At the HSE06 level, AlIn5As6 (P31m) shows a calculated smallest direct gap of 0.808 eV.

According to HSE06, Na3Mn2BiO6 (C2) ((001) in-plane biaxial strain of +1.5%) has a calculated smallest direct gap of 2.419 eV and a largest spin moment on one atom of 3.762 μB.

At the r²SCANh level, MgPb3Se2Te2 (Cmm2) shows a calculated smallest direct gap of 1.240 eV.

At the HSE06 level, CuNiSbS3 (P2_12_12_1) ((001) in-plane biaxial strain of -0.5%) shows a calculated smallest direct gap of 1.405 eV.

According to r²SCAN, BaCaGeS4 (P2_1/m) has a calculated smallest direct gap of 3.022 eV.

According to PBE0, K4Li2AlGaP4 (I222) (pressure: 2 GPa) has a calculated smallest direct gap of 3.492 eV.

According to HSEsol, InGa5Te3Se3 (Cm) has a calculated smallest direct gap of 1.594 eV.

At the LDA level, C10H10O2S2 (C2/c) (+1.5% biaxial strain in the (010) plane) shows a calculated smallest direct gap of 3.672 eV.

At the GW (G₀W₀@PBE) level, Ga2In3N5 (C2/m) shows a calculated smallest direct gap of 1.595 eV.

According to PBE0, BaSrTl2I6 (R3) (+4.5% uniaxial strain along [0001]) has a calculated smallest direct gap of 4.821 eV and a median energy of the optical transitions of 7.379 eV.

According to MN12-SX, CdPb3Se2Te2 (R3m) has a calculated smallest direct gap of 1.439 eV.

Experimentally, unstrained BaO (NaCl type, Fm-3m) has a smallest direct gap of 3.98 eV (single crystal, 2 K, direct gap at X point). According to revM06, NiAs-type BaO (-2.4% biaxial (11-20) strain at constant perpendicular cell length) has a calculated smallest direct gap of 5.412 eV and a median energy of the optical transitions of 11.31 eV.

At the optB88-vdW level, rhombohedral Sb2Te3 (R-3m) shows a calculated smallest direct gap of 0.168 eV.

According to MGGAC, Rb2MgIBr3 (Immm) (pressure: 1.5 GPa) has a calculated smallest direct gap of 5.354 eV.

According to HSE06, CdInSbSe (R3m) has a calculated smallest direct gap of 0.465 eV.

At the LAK level, Cd2GeSiP4 (I-4) shows a calculated smallest direct gap of 2.017 eV.

According to TPSSh, MgAg2SnSe4 (I-42m) ((110) in-plane biaxial strain of -1.5%) has a calculated smallest direct gap of 0.844 eV.

At the vdW-DF-C09 level, Cs2HfBr5I (I4mm) shows a calculated smallest direct gap of 2.745 eV.

According to LDA, Pb4SnSTe4 (I4/mmm) (under uniaxial strain of -0.8% in the [001] direction) has a calculated smallest direct gap of 0.215 eV.

According to HSE06+D3, CF2OS (P21/c) (-1.5% biaxial strain in the (010) plane) has a calculated smallest direct gap of 4.980 eV.

At the r²SCAN level, Y2AsPO6 (R3m) (on the lattice of Sc2AsPO6) shows a calculated smallest direct gap of 4.165 eV.

At the HSE06+D3(BJ) level, 3R-Lu2CCl2 shows a calculated smallest direct gap of 1.878 eV.

At the HSE06 level, scheelite SrWO4 (I4_1/a) shows a calculated smallest direct gap of 5.952 eV.

When Sr2SnO4 (Cmce) at ambient pressure is measured, the optical gap is 4.6 eV (roughly, at an unstated temperature, by optical absorption). According to AM05, Ruddlesden-Popper Sr2SnO4 (I4/mmm) (at 3 GPa) has a calculated smallest direct gap of 3.424 eV.

According to DD-RSH-CAM, C5H8F4N2O (C2/c) (pressure: 1 GPa) has a calculated smallest direct gap of 9.908 eV.

According to vdW-DF-C09, La2PbTiO6 (R3) has a calculated smallest direct gap of 2.637 eV.

According to MGGAC, YIn5AlN7 (R3m) has a calculated smallest direct gap of 1.482 eV.

At the rVV10 level, C6H10Cl4N4Pt (P-1) (pressure: 3 GPa) shows a calculated smallest direct gap of 2.221 eV.

At the HSEsol level, Sn3S2Se4 (P-3m1) (P-3m1 configuration, 33% heteroatomic pairs) shows a calculated smallest direct gap of 1.586 eV.

In experiments on Kr (Fm-3m), the band gap is 11.59 eV. According to DD-r²SCANH, Kr (Im-3m) has a calculated smallest direct gap of 12.18 eV.

At the PBE0 level, CuZnHgBTe4 (I-4) shows a calculated smallest direct gap of 1.708 eV.

At the HSE12 level, InAlB2P4 (P3m1) shows a calculated smallest direct gap of 0.828 eV.